DFT results

Q: What does SG4 give for Ga4 Hf1 Nb2 in Immm?
A: The calculated band gap is 0.00 eV.

Task: estimate the PBEsol result for C1 Ga2 Mn2 Sc2 in C2/m (P = 20 GPa).
Answer: volume 12.7 Å³/atom

Q: What does PBEsol give for Al1 Au3 in Immm?
A: The formation energy is -0.27 eV/atom.

Task: estimate the r²SCAN result for mercury sulfide (HgS) in R3m.
Answer: volume 26.1 Å³/atom
In experiments on HgS (F-43m), the volume is 25.05 Å³/atom (diffraction).